{"compound": "La", "space_group": "I4/mmm", "method": "r²SCAN+SOC", "V/N [A^3/atom]": 37.1, "lab value": "La (Fm-3m): volume = 37.03 Å³/atom (diffraction)"}
{"compound": "Cs2PbO3", "space_group": "Cmc2_1, #36", "method": "PET-MAD-S 1.6 (machine-learned potential)", "remark": "doubtful", "V/N [A^3/atom]": 22.6}
{"compound": "ZrSi2O6", "space_group": "C222, #21", "method": "rigid-ion Morse (force field)", "V/N [A^3/atom]": 17.7}
{"compound": "nickel disilicide", "space_group": "I4/mmm, #139", "method": "LDA", "V/N [A^3/atom]": 12.2, "lab value": "NiSi2 (Fm-3m): volume = 13.17 Å³/atom (diffraction)"}
{"compound": "SrHfMo2P6", "space_group": "Pma2, #28", "system": "(001) biaxial strain, ε = +1.5%", "method": "PBEsol", "V/N [A^3/atom]": 17.6}
{"compound": "LaIrSi3", "space_group": "I4mm, #107", "method": "optB88-vdW", "V/N [A^3/atom]": 18.6, "lab value": "volume = 17.99 Å³/atom (diffraction)"}
{"compound": "RbLi4La", "space_group": "P6/mmm, #191", "system": "-2% uniaxial strain parallel to [0001]", "method": "PBEsol", "V/N [A^3/atom]": 34.4}
{"compound": "SbAlNP", "space_group": "P3m1", "method": "PET-OMAD-S (machine-learned potential)", "V/N [A^3/atom]": 19.0}
{"compound": "Ba2ZrNbO6", "space_group": "P4/mmm", "method": "MACE-MPA-0 (machine-learned potential)", "V/N [A^3/atom]": 14.9}
{"compound": "Fe3P2O10", "space_group": "C2/m, #12", "method": "PBE", "V/N [A^3/atom]": 11.6}
{"compound": "CsZnNiF6", "space_group": "Imma, #74", "method": "PBE+U", "V/N [A^3/atom]": 15.9}
{"compound": "PbTiSe3", "space_group": "R3m, #160", "method": "LDA", "V/N [A^3/atom]": 23.2}